First-principles data

formula, space group, case, theory, remark, calculated VBM–CBM gap [eV], experiment
ScGaNb2O8, P-1, +4.5% biaxial strain in the (010) plane, mTASK, -, 3.9, -
orthorhombic ordered Sc3Te0.5Se0.5, Amm2, ε_biax = +2% in the (001) plane, r2SCAN, -, 0.0, -
γ-SeO2, Pmc21, "(001) in-plane biaxial strain of -3%, no out-of-plane cell relaxation", HSEsol, -, 5.1, -
hexagonal Gd3Ag3Si2Ge, P-62m, -, HSE06, -, 0.0, -
monoclinic CoTi2S4, C2/m, P = 4 GPa, PBEsol, -, 0.0, -
orthorhombic Ag4Co, Ibam, "+1.5% strain along [100], no Poisson relaxation", PBEsol+DMFT, -, 0.0, -
monoclinic InSH, Pm, "+2% strain along [001], no Poisson relaxation", TPSSh, -, 2.3, -
orthorhombic MgCd3Ga5, Fmm2, -, HSE06, -, 0.0, -
Cd6STe5, C2/m, -, HSE06, -, 0.0, -
VCl3, C2/c, at 2 GPa, LDA, -, 0.0, "VCl3 (R-3): band gap 2.08 eV (film, 1 layer, 4.3 K, scanning tunnelling spectroscopy)"
C2H8MnN2O4Te2, P21/c, at 8 GPa, HSE06, -, 2.5, -
Ti2GaN, P63/mmc, -0.8% uniaxial strain along [1-100], AM05, -, 0.0, -
tetragonal VNi2, I4/mmm, -, HSE06, -, 0.0, -
hexagonal KZnP, P-6m2, -, optB88-vdW, -, 0.9, -
Ni7Pd9, I4/mmm, -, HISS, doubtful: it relaxed to a cell whose proportions differ from the given one's by over 8%, 0.0, -
monoclinic BaSbO3, C2/m, "ε_[001] = +0.75%, uniaxial", r2SCAN, -, 0.9, "unstrained BaSbO3 (breathing-distorted cubic perovskite, Fm-3m): smallest direct gap 2.54 eV (powder, 300 K, diffuse reflectance spectroscopy)"